{"formula": "Sr₂TeI₂", "sg": "R3̄m", "xc": "r2SCAN+rVV10", "atomic volume [Å3/atom]": 42}
{"formula": "KCoFe3O7", "sg": "P3", "xc": "r2SCAN+U", "maximum magnetic moment on an individual atom [μB]": 3.89, "magnetization [T]": 0.00, "energy of the lowest non-ferromagnetic order relative to the ferromagnetic state [meV per magnetic atom]": -324}
{"formula": "AtIBr", "sg": "P1̄", "xc": "r2SCAN+rVV10", "theoretical density [g/cm3]": 5.24}
{"formula": "RhNaGe", "sg": "I4̄2m", "xc": "r2SCAN", "magnetic moment per atom [Bohr magnetons per atom]": 0.0}
{"formula": "LiLaTe2", "sg": "P3m1", "xc": "r2SCAN", "atomic volume [Å3/atom]": 35}
{"formula": "ScSr₂O₄", "sg": "I4/mmm", "xc": "PBE", "atomic volume [Å3/atom]": 15}
{"formula": "lead sulfide", "sg": "P2₁/m", "xc": "PBEsol, harmonic", "minimum PBEsol ω_opt at Γ (< 0 if imaginary) [cm⁻¹]": 13, "PBEsol maximum zone-center phonon frequency without the nonanalytic term [cm⁻¹]": 283, "PBEsol-calculated frequency of the lowest-lying cell-doubling phonon (negative for an unstable mode) [cm⁻¹]": 3, "highest phonon frequency calculated with PBEsol [cm⁻¹]": 285, "expt.": "PbS (Fm-3m): highest zone-centre phonon = 65 cm⁻¹ (at 300 K)"}
{"formula": "rhombohedral mercury titanate", "sg": "R3c", "xc": "r2SCAN", "theoretical density [g/cm3]": 8.54, "decomposition energy ΔEd (compound minus competing phases) [meV/atom]": 70, "atomization energy per atom [eV atom⁻¹]": 4.82}